Calculated properties

Compound; Space group; Case; Method; Remark; Result
In₃Pd₄Ge; R3; -; PBEsol; -; "D_calc 10.33 g/cm^3; formation energy with respect to competing phases 13 meV atom⁻¹; total density of states (TDOS) at E_F 0.21 per eV per atom"
Ba₂P₂Se₆; P2₁/c; -; an estimate of Ce³⁺'s light (r²SCAN+U ΔSCF and a learned potential's force constants); -; "estimated Stokes shift for trivalent cerium 0.33 eV; estimated bandwidth of each component of the Ce³⁺ emission doublet at room temperature 220 meV"
SnMgK₂(110) slab; Cmcm; -; r2SCAN; -; specific surface energy 0.3 J m-2
Cu₄BiNa₂O₈; I4/mmm; -; r2SCAN; -; formation enthalpy -0.9 eV/atom
Zr₃Ge₄SbTe; Amm2; -; r2SCAN; -; volume 21 A^3/atom
Sc₄O₅; I4/m; -; r2SCAN; -; bulk modulus B_0 171 GPa
Cu4Si4As4SeS3; Cm; interstitial H; the study of a defect (r²SCAN, against HSE06's band edges); -; defect formation energy at mid-gap under the most favorable growth conditions 1.58 eV
AuPt₃Si; P4/nmm; -; r2SCAN; -; "D_calc 17.00 g/cm^3; formation energy with respect to competing phases 8 meV atom⁻¹; cohesive energy per atom 5.48 eV/atom; total density of states (TDOS) at E_F 0.33 per eV per atom"
Mo2Ge3Si; P4mm; -; r2SCAN; -; volume 15 A^3/atom
GeO₂(100) slab; Pbcn; -; r2SCAN; -; specific surface energy 1.3 J m-2
CrTi17O36; Cm; -; r²SCAN+U; -; volume 11 A^3/atom
BaGeP2; I-42d; (110) surface; r²SCAN+rVV10; -; specific surface energy 0.6 J m-2
Rh₂Cd₂O₇; Fd-3m; -; r2SCAN; -; volume 12 A^3/atom
Hf₄KCsSb₄ON; P4/mmm; -; r2SCAN; -; volume 27 A^3/atom
V₂LaSr₂O₇; P2₁/m; -; r2SCAN; -; formation enthalpy -3.2 eV/atom
PtGaGe; F-43m; (110) surface; r2SCAN; -; specific surface energy 1.1 J m-2
PtN₂; Pa-3; -; r²SCAN+rVV10; -; magnetic moment 0.0 μ_B/atom
LiTi16Ta5C14O9; Cm; -; r2SCAN; -; magnetic moment 0.0 μ_B/atom
OsSbS; Fdd2; -; r2SCAN; -; ion-clamped dielectric constant (r²SCAN) 17.01
AlSrNaH₂F₄; P3; -; HSE06; -; calculated E_g 5.1 eV
AlMn₂Te₄; Fd-3m; -; r2SCAN; -; formation enthalpy -0.5 eV/atom
Mn₄O₁₀H₁₁F₇; P-1; -; HSE06; -; calculated min. direct gap 3.11 eV
Cu₇V₁₀Mg; C2/m; -; r2SCAN; -; "largest atom-resolved magnetic moment 1.59 μB; volume magnetization μ_0M 0.01 T; abs(P(E_F)) 0.00 %"
OsRe₂MoZr₂; Cmcm; -; r2SCAN; -; "D_calc 13.33 g/cm^3; formation energy with respect to competing phases 63 meV atom⁻¹; cohesive energy per atom 7.05 eV/atom; total density of states (TDOS) at E_F 0.85 per eV per atom"
Sr4MgZnPt6F36; P-1; -; r²SCAN0; -; calculated E_g 5.8 eV
AgLaSb₂; P4/nmm; -; r²SCAN+rVV10; -; "D_calc 7.70 g/cm^3; cohesive energy per atom 4.11 eV/atom; total density of states (TDOS) at E_F 0.167 per eV per atom"
CoNi12Ga3; Im-3m; -; r2SCAN; -; volume 11 A^3/atom
MgBa₂₆O₂₇; Fm-3m; -; r²SCAN0; -; calculated E_g 4.2 eV
AlCa₃As₃; Pnma; -; r²SCAN, with faces that a learned potential relaxed and DFT didn't; -; E_form of a 5 nm particle from MLFF-relaxed slabs not re-relaxed in DFT -1.100 eV/atom
Ga8Al7BiAs16; I-42m; -; HSE06; -; "D_calc 4.72 g/cm^3; formation energy with respect to competing phases 55 meV atom⁻¹"
BeSi4Te; P3m1; (01-11) surface; r²SCAN+rVV10; may be polar; specific surface energy 1.2 J m-2
Ta₃Bi₂RbCs₂O₁₂; Cm; -; r²SCAN+rVV10; -; volume 20 A^3/atom